BaCaOSb2Sr2(100) (I4mm, #107), 7.4 Å film by DFT-r2SCAN -> mean distance to the nearest neighbour 2.757 Å, distance between the film's outermost nuclei 5.512 Å, shortest distance between two atoms 2.254 Å
MgCr3VS8 (R3m), Pb substituting for Cr, 1 in 6 by DFT-r2SCAN (remark: doubtful: the moment doesn't fit the electron count, so bands are partly filled on this k-mesh) -> net spin moment of the cell 15.78 μB, largest spin moment on one atom 3.004 μB
Sr2MnO3F (P4/nmm), (100) surface, 7.6 Å film by r²SCAN+rVV10 (remark: not the ground state) -> net moment 0.57 μB/atom
Bi2Hf3P2Zr (P3m1, #156) by DFT-PBEsol -> elastic constant C33 195.9 GPa, elastic constant C44 110.5 GPa, Poisson's ratio (Hill average) 0.263
Ga12PdY4 (Im-3m, #229), N_i^0, 34-atom cell by DFT-PBEsol -> density of states within about 0.4 eV of the Fermi level 0.273 states/eV per atom
Bi3LaO12Pb2Sn2 (R3, #146) by DFT-r2SCAN -> hole mass (harmonic mean over directions) 1.819 m_e
ordered MgSe0.5S2.5 (C2/c, #15) by DFT-HSE06 (remark: doubtful: it includes the strain energy of another functional's geometry) -> energy of formation -0.44 eV/atom
NbV5 (P2/m, #10) by PBEsol+SOC -> density of states within about 0.4 eV of the Fermi level 1.559 states/eV per atom
Hf5RhSb2(101) (I4/mcm, #140), 9.8 Å film by DFT-PBEsol -> density of states within about 0.2 eV of the Fermi level 1.007 states/eV per atom
Ca2Hf3O8(110) (C2/m, #12), 16.4 Å film by DFT-r2SCAN -> surface energy 1.26 J/m2
Fe2P (Pnma), (001) surface, 12.9 Å film by DFT-HSE06 -> theoretical band gap 0.00 eV; vs measured: bulk Fe2P (P-62m): band gap 0 eV (metallic, no gap)
GeTi, thin (001)-oriented layer, about 9 Å thick, with Hf for the outermost Ti by DFT-r2SCAN -> work function 3.73 eV
Al4As4GaP(100) (Imm2, #44), 8.0 Å film by vdW-DF-cx -> ionization energy 5.47 eV
MgZnO2 (Cmmm), neutral Zn-on-Mg antisite (site 2 of 2), 24-atom cell by LC-ωPBE -> theoretical widest gap near the Fermi level 8.882 eV, theoretical gap between filled and empty levels 8.882 eV; vs measured: MgZnO2 (alloy, P63mc): band gap 4.5 eV (film)
Ti10Sn7 (P-31m) by DFT-r2SCAN -> density of states within about 0.4 eV of the Fermi level 0.820 states/eV per atom
MoSi2-type Au2Al (I4/mmm), (100) surface, 6.7 Å film by DFT-r2SCAN -> work function 4.42 eV
Mg8YZn4 (C2/m, #12), V_Y^0, 52-atom cell by AM05 -> density of states within about 0.4 eV of the Fermi level 0.375 states/eV per atom
Zr2WVC4 (R3m), (11-20) surface, 7.9 Å film by DFT-r2SCAN -> density of states within about 0.2 eV of the Fermi level 0.364 states/eV per atom
cubic perovskite BaNbO3 (Pm-3m), Yb substituting for Ba, 1 in 8 by PET-OMat-S (machine-learned potential) -> substitution energy 1.55 eV
Nb3Ti3Zr, thin (001)-oriented layer, about 15 Å thick (on the ordered crystal's own axes), with Ta for the outermost Zr by optB88-vdW -> density of states within about 0.2 eV of the Fermi level 1.396 states/eV per atom
AuBaPd2(11-20) (R-3m, #166), 4.6 Å film by HISS (remark: doubtful: it includes the strain energy of another functional's geometry) -> surface energy 0.86 J/m2
Au3BiCa2 (P6/mmm, #191), Ti_Ca (next to 12 Au and 2 Ca), 1 in 12 by DFT-PBEsol -> spin polarisation near the Fermi level 5.29 %, largest spin moment on one atom 0.512 μB
Ga2InSeTe2 (Cm, #8), ultrathin sheet, 2 layers by HSE06+D3 -> mean distance to the nearest neighbour 2.572 Å, height between the outermost atoms 13.71 Å, mean spacing of the layers 7.831 Å
Cu6InSn (P-6m2) by DFT-PBEsol (remark: without LO-TO splitting) -> top optical phonon 228 cm-1
Nb4Ta3(110) (I4/mmm, #139), 9.3 Å film by DFT-PBEsol -> work function 4.72 eV
IS8Se18 (C2, #5), middle pair by DFT (LDA) -> theoretical widest gap near the Fermi level 0.365 eV, theoretical gap between filled and empty levels 0.157 eV
C2In2TaTi3(11-20) (P3m1, #156), 4.7 Å film by DFT-r2SCAN -> mean distance to the nearest neighbour 2.258 Å, distance between the film's outermost nuclei 3.238 Å, shortest distance between two atoms 1.995 Å
CaPt4Si2 (P42/mnm), neutral Pt-on-Si antisite, 28-atom cell by OFR2 -> density of states within about 0.4 eV of the Fermi level 0.424 states/eV per atom
A15 AuNb3, Sc_Au, 1 in 8 by BEEF-vdW (remark: doubtful: it includes the strain energy of another functional's geometry) -> substitution energy 0.65 eV
BiInTe2 (R3m, #160) by SevenNet-0 (machine-learned potential) -> elastic constant C44 11.91 GPa, Poisson's ratio (Hill average) 0.340, longitudinal speed of sound in a polycrystal 2.470 km/s, transverse speed of sound in a polycrystal 1.218 km/s, elastic Debye temperature 123.3 K
tantalum diselenide (TaSe2) (C2/m, #12) by r²SCAN+D3(BJ) -> density of states within about 0.4 eV of the Fermi level 0.393 states/eV per atom, shear modulus (Hill average) 30.81 GPa, Young's modulus (Hill average) 74.98 GPa, Poisson's ratio (Hill average) 0.217
SiTaV (P-62m, #189), neutral vanadium on the Si site (9-fold site), 27-atom cell by DFT-r2SCAN (remark: doubtful) -> density of states within about 0.4 eV of the Fermi level 0.546 states/eV per atom, spin polarisation near the Fermi level -0.35 %, net spin moment of the cell 7.469 μB, largest spin moment on one atom 1.030 μB